First-principles data

[DFT (PBEsol)] Pd, (111) film, about 9 Å thick, with Ag for the outermost Pd: density of states N(E) averaged over approximately EF ± 0.2 eV = 0.764 states/eV per atom
[DFT (PBE)] Mg₂BiVO₆ [Pnma, No. 62]: theoretical widest gap in the density of states around EF = 3.232 eV, theoretical E_gap (HOMO-LUMO) = 3.232 eV
[DFT (r2SCAN)] Al₂GaTe₂S₂ [Pm, No. 6] (remark: doubtful): mh* (harmonic average over directions) = 1.048 mₑ
[PW91] alpha-quartz GeO2 [P3121] (remark: doubtful: it includes the strain energy of another functional's geometry): formation enthalpy = -1.58 eV/atom [expt.: formation enthalpy = -550 kJ/mol (298 K, thermochemical tables)]
[DFT-LDA] zinc blende SiGe [F-43m, No. 216], (110) surface plane, 5.9 Å film, hydrogen-capped: VBM depth below vacuum = 4.81 eV
[DFT (PBEsol)] BaCu3Ga4 [P4/mmm], neutral Ba interstitial, 32-atom cell, from the pure elements (remark: doubtful: it includes the strain energy of another functional's geometry): energy of formation = -0.60 eV
[DFT (r2SCAN)] Al₂O₃ [R3m, No. 160], (11-20) surface plane, 10.6 Å film: electron affinity (EA) = 2.83 eV [expt.: Al2O3 (phase not stated): electron affinity = 1.92 eV]
[DFT-LDA] alpha-cristobalite-like CO2 [P41212], (001) surface, 4.2 Å film: theoretical minimum vertical band gap = 5.222 eV
[PBE+D4] HgCd₂S₂Se [P3m1, No. 156], (11-20) surface plane, 4.2 Å film: surface energy per unit area = 0.38 J m⁻²
[r²SCAN+D3(BJ)] CuO [P4₂/mmc, No. 131], (101) surface plane, 7.6 Å film: density of states N(E) averaged over approximately EF ± 0.2 eV = 0.677 states/eV per atom
[r²SCAN+D4] Al₂SeS [P6₃mc, No. 186], two-dimensional structure, 3 layers: mh* (harmonic average over directions) = 4.393 mₑ
[DFT (PBEsol)] rutile HfO₂, N_{O} center, 6.25% N: net magnetic moment of the simulation cell (spin only) = 1 μB